Simulation summary

| formula | space group | case | method | remark | result | measured |
|---|---|---|---|---|---|---|
| V$_{2}$CO$_{2}$ | - | scandium atom occupying a vanadium lattice site in a sheet, 1 in 8 | DFT (PBEsol) | - | density of states within about 0.4 eV of the Fermi energy 0.552 states/eV per atom; electron spin polarization in an energy window around E$_{F}$ 26.33 %; total spin magnetic moment of the cell 2.637 μ_B; largest local spin magnetic moment μ$_{spin}$ 0.519 μ_B | - |
| Mn$_{8}$Zr$_{3}$Hf | P3m1 | - | DFT (PBE) | - | density of states within about 0.4 eV of the Fermi energy 1.243 states/eV per atom; electron spin polarization in an energy window around E$_{F}$ 14.88 %; largest local spin magnetic moment μ$_{spin}$ 1.030 μ_B | - |
| In$_{2}$ZnS$_{4}$ | Fd$\bar{3}$m | magnesium atom occupying an indium lattice site, 12.5% Mg | DFT (LDA) | doubtful | total spin magnetic moment of the cell 0.331 μ_B; largest local spin magnetic moment μ$_{spin}$ 0.025 μ_B | - |
| Al$_{4}$ScYN$_{6}$ | Cm | carbon atom occupying a nitrogen lattice site (site 2 of 4), 1 in 18 | DFT (PBEsol) | - | total spin magnetic moment of the cell 0.998 μ_B; largest local spin magnetic moment μ$_{spin}$ 0.318 μ_B | - |
| VCoSi | F-43m | (110) surface, 5.7 Å film | DFT (PBE) | - | calculated band-gap energy 0.0 eV | - |
| MgO2 | Pa-3 | neutral Mg vacancy, 24-atom cell, Mg-rich | DFT (LDA) | - | energy of formation 8.6 eV | - |
| Na$_{2}$KSbS$_{4}$ | I$\bar{4}$2m | (001)-oriented surface, 11.7 Å film | HSE06@PBE | - | calculated band-gap energy 3.3 eV | - |
| Sn$_{3}$S$_{2}$Se$_{4}$ | P$\bar{3}$m1 | phosphorus atom occupying a sulfur lattice site, 12.5% P | rev-vdW-DF2 | - | length of lattice vector a 3.832 Å; unit-cell parameter c 17.69 Å; doped-site bond distance d$_{avg}$, averaged over the 3 nearest neighbours 2.635 Å; atomic volume change ΔΩ/Ω$_{0}$ -0.724 % | - |
| SiC | P63/mmc | - | non-SCC DFTB (tight binding) | - | volume 12 Å³/atom | SiC (R3m): volume 10.33 Å³/atom (diffraction) |
| RuFeBi$_{2}$O$_{6}$ | R3 | - | DFT (PBEsol) | - | volume 12 Å³/atom | - |
| ZrMoS4 | R3m | Ta substituting for Zr, 1 in 4 | r²SCAN+D3(BJ) | doubtful | density of states within about 0.4 eV of the Fermi energy 0.264 states/eV per atom | - |
| Si2CGe | P3m1 | (11-20) surface, 3.4 Å film | DFT (PBE) | - | density of states within about 0.2 eV of the Fermi energy 0.109 states/eV per atom | - |
| α-quartz GeO2 | P3221 | (0001) surface, 7.7 Å film | PBE+D3(BJ) | - | ionization energy 8.2 eV | - |
| Cu2ZnPbS4 | I-4 | neutral Zn vacancy, 32-atom cell | DFT (LDA) | - | density of states within about 0.4 eV of the Fermi energy 0.387 states/eV per atom | - |
| IrNbTa$_{2}$ | Fm$\bar{3}$m | (110)-oriented surface, 4.5 Å film | DFT (LDA) | - | electron work function 4.6 eV | - |
| hexagonal CdTe | P6$_{3}$mc | - | DFT (LDA) | - | volume 33 Å³/atom | CdTe (F-43m): volume 34.01 Å³/atom (diffraction) |
| Ta$_{2}$HfSi$_{6}$ | C222 | neutral antisite tantalum on the hafnium sublattice, 36-atom cell, from the pure elements | DFT (r2SCAN) | - | energy of formation 0.2 eV | - |
| Ni$_{2}$CoSi$_{6}$ | Immm | (001)-oriented surface, 11.4 Å film | DFT (r2SCAN) | - | calculated band-gap energy 0.0 eV | - |
| CuTi$_{2}$ | I4/mmm | (100)-oriented surface, 4.3 Å film | DFT (PBEsol) | - | electron work function 3.8 eV | - |
| Ni$_{4}$SiGeO$_{8}$ | F$\bar{4}$3m | - | PET-OMat-S (machine-learned potential) | - | transverse acoustic velocity v$_{T}$ in polycrystalline form 4.015 km s⁻¹; Debye characteristic temperature from elastic data 620.8 K | - |
| InGaAl2O6 | R3 | Cd substituting for Ga, 1 in 4 | DFT (PBEsol) | - | length of lattice vector a 5.061 Å; unit-cell parameter c 13.34 Å; doped-site bond distance d$_{avg}$, averaged over the 6 nearest neighbours 2.233 Å; atomic volume change ΔΩ/Ω$_{0}$ 1.592 % | - |
| Hf2CO | R-3m | - | MACE-MPA-0 (machine-learned potential) | without LO-TO splitting | ω$_{max}$(Γ) 454 cm^-1 | - |
| Mo$_{2}$W | Fmmm | (010)-oriented surface, 8.9 Å film | EAM (force field) | - | surface energy 2.3 J m-2 | - |
| InGaSe2 | Cm | sheet, 2 layers | r²SCAN+D3(BJ) | doubtful | EA 4.3 eV | - |
| bcc In | - | (111)-oriented surface, 20.4 Å film | DFT (r2SCAN) | - | calculated band-gap energy 0.0 eV | bulk In (phase not stated): band gap 0 eV (a metal, no gap) |
| Bi2Sb2SeSTe4 | - | two-dimensional crystal | PW91 | doubtful | ionization energy 5.9 eV | - |
| SnSi$_{5}$Ge$_{6}$ | P3m1 | - | DFT (PBE) | - | length of lattice vector a 4.036 Å; unit-cell parameter c 19.80 Å | - |
| ilmenite-type MgSnO3 | R-3 | (0001) surface, 18.6 Å film | DFT (r2SCAN) | doubtful: it includes the strain energy of another functional's geometry | surface energy 1.1 J m-2 | - |
| NbTaHfC$_{3}$ | I4mm | titanium atom occupying a niobium lattice site, 1 in 5 | MS2 | doubtful: it includes the strain energy of another functional's geometry | ΔE$_{sub}$ -0.9 eV | - |
| Ge$_{2}$Si$_{3}$ | C2/m | (001)-oriented surface, 5.3 Å film, hydrogen-capped | PBE0@PBE | - | EA 2.4 eV | - |
| BiSnSbS$_{4}$ | R3m | 2D slab, 2 layers | rVV10 | - | mean nearest-neighbor separation 2.816 Å; thickness between the outermost atoms 22.77 Å; mean interlayer distance 12.69 Å | - |
| Cd4Zn4SbSe5Te2 | P1 | close pair | HSE06+D3(BJ) | - | calculated maximum bandgap in the neighbourhood of the Fermi energy 1.545 eV; calculated HOMO-LUMO energy gap ΔE$_{HL}$ 1.545 eV | - |